Simulation summary

1. K2PtAs2 (Cmcm), on the lattice of K2PtP2: HSE06 lowest q = 0 optical phonon frequency ν_opt (minus sign if imaginary) 30.81 cm⁻¹
2. Cr₃PtN (Pm3̄m): SevenNet-0 (machine-learned potential) (remark: not the ground state; without LO-TO splitting) highest optical phonon frequency at Γ 575 cm⁻¹
3. wurtzite AlSb: r2SCAN calculated min. direct gap 1.378 eV; vs observed: AlSb (phase not stated): smallest direct gap = 2.2 eV (77 K)
4. CsRbV₂N₄ (F4̄3m): PET-OMAD-S (machine-learned potential) cell volume per atom 17.6 Å^3/atom
5. HfTi₂Zn (P4/mmm): GAM product of resistivity and electron mean free path in the ab plane 9.009 10⁻¹⁶ Ω m², c-axis resistivity–mean free path product 23.64 10⁻¹⁶ Ω m²
6. Mg₂SSe (P4̄m2), (100) plane strained biaxially by +1.5%: PET-MAD-S 1.6 (machine-learned potential) cell volume per atom 24.9 Å^3/atom
7. Ru7Rh (Fmm2): PBEsol ρ(300 K) 8.1 μΩ·cm
8. Zr₃NbGa₂C₂ (P3m1), at the lattice parameters of Zr₃NbAl₂C₂: r2SCAN phonon contribution to the basal-plane electrical resistivity at 300 K 43.63 μΩ·cm, ρ_c (phonon-limited, 300 K) 75.59 μΩ·cm, electron-phonon coupling constant λ 0.409, electron mean free path (EMFP) at 300 K 5.527 nm
9. MgSnP₂ (I4̄2d): r2SCAN cell volume per atom 24.9 Å^3/atom
10. Na3WO3F3 (R3): r2SCAN calculated band gap 5.04 eV
11. B1 YN, (001) plane strained biaxially by +0.5%: r2SCAN cell volume per atom 14.8 Å^3/atom; vs observed: unstrained YN (Fm-3m): volume = 14.65 Å³/atom (diffraction)
12. GaAlB₂Sb₄ (Cm): TPSSh calculated min. direct gap 0.710 eV
13. BaCaCO₃F₂ (P6₃/mmc): PBEsol (remark: without LO-TO splitting) highest optical phonon frequency at Γ 1461 cm⁻¹
14. InAl₅N₄As₂ (R3), (0001) plane strained biaxially by +2.4%: PBEsol E_strained − E_unstrained 13.46 meV/atom, mean in-plane normal stress in the tension-positive convention 5.513 GPa
15. Ag₂Al₂TeS₃ (C2): LDA E_f -0.71 eV atom⁻¹
16. MgZnO₂ (Pmmn), under 8 GPa: PBEsol lowest q = 0 optical phonon frequency ν_opt (minus sign if imaginary) 140.3 cm⁻¹, κ_l,avg (300 K) 17.37 W/m-K, lattice thermal conductivity (κ_xx + κ_yy + κ_zz)/3 at 300 K with one isotope per element 17.74 W/m-K
17. Al₅NAs₄ (Imm2): r2SCAN ρ_calc 3.771 g cm⁻³, avg. NN distance r_NN 2.238 Å, cell parameter a 3.826 Å, lattice parameter b 19.39 Å, unit cell dimension c 5.325 Å, average distance from the Al site to the atoms in its nearest-neighbour shell 2.290 Å
18. NbV₂N (C2/m): LDA electronic DOS in a window of about ±0.2 eV centered on the Fermi energy 0.683 states/eV per atom, average v_F 3.005 10⁵ m/s
19. Zr₃CoNi₂Zn₃ (P6̄2m): optB86b-vdW magnetic moment 0.00 μB/atom
20. Mn₂CoAl (F4̄3m), [001] axis strained uniaxially by +1%: PBEsol (remark: doubtful; without LO-TO splitting) highest optical phonon frequency at Γ 379 cm⁻¹
21. Ra2YMoO6 (Fm-3m): r2SCAN (remark: without LO-TO splitting) highest optical phonon frequency at Γ 750 cm⁻¹
22. CaPdAg₄ (F4̄3m), (111) plane strained biaxially by -1%: SevenNet-l3i5 (machine-learned potential) cell volume per atom 19.6 Å^3/atom
23. Au₂N₂C₂SO (Pm): HSE06+D3 longest S bond length in the first coordination shell 1.555 Å
24. Cu₂Al₂Se₃S (Pm): r2SCAN E_f -0.68 eV atom⁻¹